We ran r2SCAN+rVV10 on tetragonal BaLi2P2 (I4/mmm) and found that its formation enthalpy is -1.0 eV atom⁻¹. When monoclinic HO5RbSi2 (C2/m) is calculated with r²SCAN, the net magnetic moment μ is 0.0 Bohr magnetons per atom. We ran r²SCAN on C15 Al2Ca (Fd-3m) and found that its computed bandgap energy is 0.0 eV. We ran BEEF-vdW on FeCo4Al (C2/m) (compare: mixture) and found that its energy of formation ΔEf at the BEEF-vdW level is -0.159 eV atom⁻¹, its σ(ΔEf) over the BEEF-vdW ensemble is 0.020 eV atom⁻¹, its spread of ΔE = E − E(competing-phase mixture) is 12 meV per atom and its fraction of the ensemble in which it is lower in energy than the mixture of competing phases is 0.00 %. We ran diffusion Monte Carlo on cohesion (with LDA's fixed nodes) on hexagonal BMg3N3 (P63/mmc) and found that its atomisation energy per atom calculated with diffusion QMC is 4.652 eV atom⁻¹. We ran r²SCAN on tetragonal Ba3Gd2O7(110) (I4/mmm) and found that its specific surface energy is 0.6 J/m². When triclinic CsS4Sb2 (P-1) is calculated with HSE, the computed bandgap energy is 2.1 eV. Experimentally, CsS4Sb2 (P-1) has an optical gap of 2.05 eV (at an unstated temperature). We ran r²SCAN on monoclinic As2Se2Te (C2/m) and found that its calculated density is 5.24 g cm⁻³, its decomposition energy (negative if stable) is 14 meV per atom and its energy of cohesion is 2.70 eV atom⁻¹. When tetragonal AlIn3P4 (I-42m) is calculated with HSE, the volume is 24 Å³/atom. We ran r²SCAN on monoclinic Ba2CaO8P2 (C2/m) and found that its net magnetic moment μ is 0.0 Bohr magnetons per atom. When hexagonal AuBiCa (P63mc) is calculated with r²SCAN, the formation enthalpy is -0.8 eV atom⁻¹. When triclinic Mg4N4Zr (P-1) is calculated with r²SCAN, the calculated density is 3.53 g cm⁻³, the decomposition energy (negative if stable) is 115 meV per atom and the energy of cohesion is 4.63 eV atom⁻¹. When monoclinic Bi2F7Tl (P21/c) is calculated with r2SCAN+rVV10, the volume is 16 Å³/atom. When tetragonal BaMn2Nd2O7 (I4/mmm) is calculated with r²SCAN, the formation enthalpy is -3.0 eV atom⁻¹. We ran HSE on Ba6N3Br2F (P-3m1) and found that its computed Eg (direct) is 1.92 eV. When orthorhombic BFe2GaO5 (Pbam) is calculated with r2SCAN+U, the incompressibility is 177 GPa.